Calculated properties

Crystal; Symmetry; Case; Method; Remark; ω_max(Γ) [1/cm]; expt.
CrGa; P213; -; GGA-PBEsol; "not the ground state; doubtful; without LO-TO splitting"; 334; -
ScInN2; R-3m; -; GGA-PBEsol; without LO-TO splitting; 582; -
ordered In0.75Ga0.25P0.75Sb0.25; R3m; under uniaxial strain of +3% in the [1-100] direction, other dimensions fixed; PET-OMat-S (machine-learned potential); without LO-TO splitting; 324; -
HfAl7; Fm-3m; -; HSE; without LO-TO splitting; 340; -
KSnH; Ama2; ε_biax = -2% in the (001) plane; LDA; without LO-TO splitting; 1500; -
Ba2GaO4; I4/mmm; -; SevenNet-0 (machine-learned potential); without LO-TO splitting; 449; -
Pd4CuAl3; P4/mmm; -; PET-MAD-S 1.6 (machine-learned potential); without LO-TO splitting; 319; -
Mg3Zr2TiN6; C2/m; -; GGA-PBEsol; without LO-TO splitting; 657; -
MgO; P42/mnm; uniaxial strain ∥ [110]: -1.5%; r²SCAN; "doubtful: differences from other cells or methods may come from unequal k-meshes, smearings or other settings; without LO-TO splitting"; 632; unstrained MgO (rocksalt, Fm-3m): highest zone-centre phonon 396 cm⁻¹ (single crystal, 300 K, infrared spectroscopic ellipsometry)
BaGa; R-3m; +3% uniaxial strain along [11-20]; r²SCAN; without LO-TO splitting; 211; -
BaSbAsO6; P312; 8 GPa; GGA-PBEsol; without LO-TO splitting; 716; -
Sr2SCl2; R-3m; fixed Sr2SBr2 cell; PET-OMAD-S+D3(BJ) (machine-learned potential); without LO-TO splitting; 236; -
ZnPd2Cu; Fm-3m; -; HSE; without LO-TO splitting; 205; -
CsIF; I4/mmm; -; LDA; without LO-TO splitting; 276; -
CdHgTe2; R3m; -; r²SCAN; without LO-TO splitting; 139; -
Pd2GeO6; C2/m; -; rVV10; without LO-TO splitting; 573; -
chalcopyrite CuGaTe2; -; -; PET-OMat-S+D3(BJ) (machine-learned potential); without LO-TO splitting; 209; -
HfW2C2; Immm; fixed TiW2C2 cell; HSE; without LO-TO splitting; 789; -
Ni3ZnAl2; P4/mmm; -; GGA-PBEsol; without LO-TO splitting; 349; -
ordered In0.75Al0.25P0.75Sb0.25; Cm; -; GGA-PBEsol; without LO-TO splitting; 397; -
CrB-type YSi; Cmcm; uniaxial strain ∥ [010]: -4.5%; optPBE-vdW; without LO-TO splitting; 357; -
RbCdInF6; P312; -; GGA-PBEsol; without LO-TO splitting; 457; -
BaCa2SeO6; R-3; ε_biax = -1% in the (0001) plane; PBE0; without LO-TO splitting; 730; -
YPdZn2Al; Imm2; -; HSE; without LO-TO splitting; 269; -